{"compound": "LaAuO2", "space_group": "R-3m", "system": "at 8 GPa", "method": "mBJ", "calculated energy band gap [eV]": 3.4}
{"compound": "sodium indium gallium iodide (NaIn2GaI4)", "space_group": "P2/m, monoclinic", "system": "under uniaxial strain of +0.75% in the [001] direction", "method": "hybrid DFT (HSE06)", "calculated energy band gap [eV]": 1.9}
{"compound": "Cu2CrBr6", "space_group": "R-3", "method": "HLE17", "calculated energy band gap [eV]": 0.0}
{"compound": "ruthenium oxide (Ru2O3)", "space_group": "C2/c, monoclinic", "system": "lattice fixed to that of Nb2O3", "method": "SCAN", "calculated energy band gap [eV]": 0.0}
{"compound": "lead oxide (Pb2O3)", "space_group": "P2_1/c, monoclinic", "method": "r2SCAN50", "calculated energy band gap [eV]": 4.4}
{"compound": "delafossite AgInO2", "space_group": "R-3m", "lab value": "band gap 1.92 eV (α, delafossite)", "method": "DFT (LDA)", "calculated energy band gap [eV]": 0.4}
{"compound": "α-PbO2-type GeO2", "lab value": "GeO2 (rutile, P42/mnm): band gap 4.68 eV", "method": "QSGW", "calculated energy band gap [eV]": 5.6}
{"compound": "rock-salt PbSe", "space_group": "Fm-3m", "system": "+3% shear strain between [110] and [001]", "lab value": "unstrained PbSe (halite, Fm-3m): band gap 0.26 eV (298 K)", "method": "hybrid DFT (HSE06)", "calculated energy band gap [eV]": 0.6}
{"compound": "tantalum niobium telluride (TaNbTe2)", "space_group": "P-62m, hexagonal", "method": "DFT (PBEsol)", "calculated energy band gap [eV]": 0.0}
{"compound": "AlB2-type ScB2", "space_group": "P6/mmm, hexagonal", "system": "under uniaxial strain of +3% in the [0001] direction", "lab value": "unstrained ScB2 (P6/mmm): band gap 0 eV (a metal, no gap)", "method": "DFT (LDA)", "calculated energy band gap [eV]": 0.0}
{"compound": "strontium calcium gold arsenide (SrCaAuAs)", "space_group": "F-43m, cubic", "system": "lattice fixed to that of SrCaAuSb", "method": "DFT (LDA)", "calculated energy band gap [eV]": 0.4}
{"compound": "BaSn2", "space_group": "P-3m1", "method": "DFT (LDA)", "calculated energy band gap [eV]": 0.0}
{"compound": "Mg6Hf2ZrIn3", "space_group": "C2/m", "system": "at 6 GPa", "method": "hybrid DFT (HSE06)", "calculated energy band gap [eV]": 0.0}
{"compound": "lead gallium oxide (Pb3Ga2O6)", "space_group": "I4/mmm, tetragonal", "method": "evGW0@r2SCAN", "calculated energy band gap [eV]": 2.2}
{"compound": "gold manganese oxide (AuMnO2)", "space_group": "C2/m, monoclinic", "method": "hybrid DFT (HSE06)", "remark": "not the ground state", "calculated energy band gap [eV]": 1.1}
{"compound": "Al4As3Bi", "space_group": "P-43m, cubic", "method": "GW (G0W0@r2SCAN)", "calculated energy band gap [eV]": 1.1}
{"compound": "InAl4PAs4", "space_group": "R3m, rhombohedral", "method": "DFT (r2SCAN)", "calculated energy band gap [eV]": 1.2}
{"compound": "lanthanum titanium arsenide (LaTiAs2)", "space_group": "R-3m, rhombohedral", "method": "hybrid DFT (HSE06)", "calculated energy band gap [eV]": 0.0}
{"compound": "gallium aluminum nitride (GaAl2N3)", "space_group": "Imm2, orthorhombic", "system": "external pressure of 3 GPa", "lab value": "GaAl2N3 (alloy, P63mc): band gap 4.87 eV (film, optical transmittance and reflectance)", "method": "revM06", "calculated energy band gap [eV]": 6.3}
{"compound": "Bi2O3", "space_group": "Fdd2", "lab value": "Bi2O3 (phase not stated): band gap 2.8 eV (300 K, direct)", "method": "DFT (r2SCAN)", "remark": "doubtful: it relaxed to a cell whose proportions differ from the given one's by over 8%", "calculated energy band gap [eV]": 2.6}
{"compound": "SrCaPt3Zn intermetallic", "space_group": "R3m, rhombohedral", "system": "under uniaxial strain of -0.75% in the [1-100] direction", "method": "DFT (LDA)", "calculated energy band gap [eV]": 0.0}
{"compound": "Ga3Al2P3Sb2", "space_group": "Imm2, orthorhombic", "system": "biaxially strained by -3% in the (001) plane", "method": "hybrid DFT (HSE06)", "calculated energy band gap [eV]": 0.6}
{"compound": "TlIn4Br3I2", "space_group": "C2/m, monoclinic", "method": "hybrid DFT (HSE06)", "calculated energy band gap [eV]": 1.9}
{"compound": "strontium oxide (Sr4O3)", "space_group": "P-43m, cubic", "method": "evGW0@r2SCAN", "calculated energy band gap [eV]": 1.0}